Computed values

[PET-MAD-S 1.6 (machine-learned potential)] strontium monotelluride (space group P6₃/mmc): average volume per atom = 38 Å^3/atom
[hybrid DFT (HSE06)] B4 magnesium selenide, -1.2% biaxial strain in the (10-10) plane: calculated bandgap = 3.7 eV; vs experiment: unstrained MgSe (zinc blende, F-43m): band gap 4.05 eV (300 K)
[PET-OMat-S (machine-learned potential)] Be1 Br3 Rb1 (space group Cmc2₁): highest Γ-point phonon frequency of the simulation cell = 530.5 1/cm
[DFT (PBEsol)] ordered Mg₀.₇₅Zn₀.₂₅O (space group C2/m): lowest zone-centre optic mode frequency (negative when imaginary) = 152.5 1/cm, orientation-averaged phonon thermal conductivity at room temperature = 13.54 W m⁻¹ K⁻¹, average κL at room temperature (isotopically pure) = 14.06 W m⁻¹ K⁻¹
[SevenNet-l3i5 (machine-learned potential)] Ga1 Sb1 Sn1 (space group P3̄m1): formation energy per atom = 0.0 eV atom⁻¹
[DFT (r2SCAN)] Al1 Nb1 Zr1 (space group I4/mmm): lattice constant a = 3.889 Å, cell length c = 15.43 Å, ρ_calc = 6.007 g/cm3, nearest-neighbor distance averaged over all atoms = 2.804 Å, mean Al–neighbor distance (9 nearest neighbors) = 2.840 Å
[DFT (PBEsol)] As4 Ga3 In2 N1 (space group R3m), +1% biaxial strain in the (0001) plane (remark: without LO-TO splitting): highest phonon wavenumber at q = 0 (without LO–TO splitting) = 564 1/cm
[PBE0-1/3+SOC] Ga1 In2 P1 Sb2 (space group P3m1), on the lattice of In2GaAsSb2 (remark: doubtful: a control may not isolate what it is meant to, or may not be quite as described): calculated bandgap = 0.5 eV
[DFT (r2SCAN)] Cd2Zn2S3Se (space group R3m) (remark: without LO-TO splitting): highest phonon wavenumber at q = 0 (without LO–TO splitting) = 328 1/cm
[DFT (PBEsol)] Ag1 Au1 Cu1 In2 (space group P3m1): incompressibility = 95 GPa
[SCAN+rVV10] CSe2 (space group Cmce), at 1.5 GPa: calculated bandgap = 1.7 eV
[DFT (PBEsol)] LiHfRhSi (space group F-43m): incompressibility = 161 GPa
[hybrid DFT (HSE06)] Cd1 Ga1 P1 Se1 (space group R3m): highest Γ-point phonon frequency of the simulation cell = 347.2 1/cm
[DFT (r2SCAN)] L12 Pt₃Ag (space group Pm3̄m), +1.6% biaxial strain in the (001) plane: average volume per atom = 16 Å^3/atom; vs experiment: unstrained Pt3Ag (Pm-3m): volume 14.83 Å³/atom (diffraction)
[DFT (PBEsol)] As3 S1 Sc4 (space group Cmmm), +1% biaxial strain in the (001) plane (remark: without LO-TO splitting): highest phonon wavenumber at q = 0 (without LO–TO splitting) = 281 1/cm
[PBEsol+SOC] sodium aluminium hydride (space group Cmcm): calculated bandgap = 4.6 eV